Calculated properties

tungsten hexachloride (WCl6) (space group Im-3m), biaxially strained by +1% in the (001) plane
functional: r2SCAN+rVV10
calculated direct band gap: 2.288 eV

AgAlO2 (space group R3m), at 3 GPa
functional: RPBE+D3+SOC
calculated direct band gap: 1.689 eV

Janus SnSSe (space group P3m1)
functional: hybrid DFT (HSE06)
calculated direct band gap: 2.053 eV

WMoTe4 (space group Cm), +1.6% uniaxial strain along [010]
functional: HSE06@PBE
calculated direct band gap: 1.491 eV

MgSrTe4 (space group P2_1/c)
functional: PBE0@PBE
calculated direct band gap: 2.800 eV

A-type yttria
functional: PBE0
calculated direct band gap: 6.645 eV
experiment: Y2O3 (Ia-3): band gap 5.6 eV (approximate)

cubic perovskite lanthanum scandate (space group Pm-3m)
functional: hybrid DFT (HSE06)
calculated direct band gap: 4.041 eV
experiment: LaScO3 (Pnma): band gap 6.0 eV (onset of optical conductivity)

LiH2N (space group I-4), at 2 GPa
functional: DFT (r2SCAN)
calculated direct band gap: 4.396 eV

BiSbS3, two-dimensional (2D) nanosheet
functional: HSE06@PBE
calculated direct band gap: 1.684 eV

ZnCdMg2O4 (space group P4/mmm), biaxially strained by -0.5% in the (100) plane
functional: WC
remark: doubtful: the gap is so narrow that the bands may be crossed or inverted
calculated direct band gap: 2.297 eV

MoWS3Se (space group P3m1), -1.5% biaxial strain in (0001), no Poisson relaxation
functional: PBE+D3(BJ)
calculated direct band gap: 1.324 eV

Ba2ZrPbO6 (space group I4/m), +1.6% biaxial strain in the (001) plane
functional: HSE06@PBE
calculated direct band gap: 3.763 eV

PbTiBa2O6 (space group Fm-3m), biaxially strained by -3.6% in the (001) plane
functional: DFT-PBEsol
calculated direct band gap: 2.009 eV

PbMg7Se6Te2 (space group Amm2)
functional: PBE0@PBE
calculated direct band gap: 3.301 eV

gallium selenide (GaSe), two-dimensional (2D) nanosheet
functional: DFT (LDA)
calculated direct band gap: 2.276 eV

Zn2MgO3 (space group Imm2), [010] axis strained uniaxially by -1%
functional: vdW-DF
calculated direct band gap: 1.828 eV
experiment: Zn2MgO3 (alloy, P63mc): band gap 3.99 eV (film, optical transmission)

6H-SiC (space group P63mc), +1% uniaxial strain along [11-20]
functional: DFT-PBE
calculated direct band gap: 3.110 eV
experiment: unstrained SiC (3C, F-43m): smallest direct gap 6.0 eV (298 K)

Pb3Zr2TiO9 (space group Amm2), -1.5% biaxial strain in the (001) plane
functional: LAK
calculated direct band gap: 3.510 eV

ordered WS1.75Se0.25 (space group Pm), [010] axis strained uniaxially by +0.5%
functional: GFN1-xTB (tight binding)
calculated direct band gap: 1.868 eV

Ga6AsSb5 (space group Cm), sheared by +0.75% between the [001] and [010] axes
functional: DFT (r2SCAN)
remark: doubtful: the gap is so narrow that the bands may be crossed or inverted
calculated direct band gap: 0.123 eV

Zr2As3PS12 (space group Pm), +0.75% shear strain between [001] and [010]
functional: DFT (LDA)
calculated direct band gap: 0.977 eV

ruthenium tetroxide (RuO4) (space group C2/c), +1.5% biaxial strain in (100), no Poisson relaxation
functional: DFT (LDA)
calculated direct band gap: 2.216 eV

Zn3CaO4 (space group I-42m)
functional: DFT-PBEsol
calculated direct band gap: 1.451 eV

ordered Cd0.5Zn0.5S (space group P3m1), keeping the CdZnSe2 lattice
functional: DFT-PBEsol
calculated direct band gap: 0.960 eV

CuAu-ordered Ga0.5In0.5P (space group P-4m2)
functional: HSE06@PBE
calculated direct band gap: 1.752 eV
experiment: Ga0.5In0.5P (alloy, F-43m): band gap 1.9 eV (295 K)

ordered Hf0.25Zr0.75O2 (space group P-42m), biaxially strained by +1% in the (001) plane
functional: HSE06@PBE
calculated direct band gap: 6.078 eV

CuNa2ClBr2 (space group P3m1)
functional: DFT-PBE
calculated direct band gap: 1.375 eV

CsNbO3 (space group Amm2)
functional: rSCAN
calculated direct band gap: 4.729 eV

GaLi2LaO4 (space group C2/m), at 10 GPa
functional: HSE06@PBE
calculated direct band gap: 4.350 eV

CuPt-ordered In0.5Ga0.5As (space group R3m)
functional: r2SCAN+rVV10
remark: doubtful: the gap is so narrow that the bands may be crossed or inverted
calculated direct band gap: 0.106 eV
experiment: In0.5Ga0.5As (alloy, F-43m): band gap 0.81 eV

ordered In0.5Al0.5N (space group P-6m2)
functional: HSE06@PBE
calculated direct band gap: 2.401 eV
experiment: In0.5Al0.5N (alloy, wurtzite, P63mc): optical gap 2.56 eV (film, sputtered on sapphire, degenerate n-type 10^20-10^21 cm-3, Burstein-Moss shifted)

zinc oxide (ZnO), -2.4% biaxial strain in (0001), no Poisson relaxation
functional: DFT-PBE
calculated direct band gap: 0.833 eV
experiment: unstrained ZnO (P63mc): band gap 3.2 eV (bulk)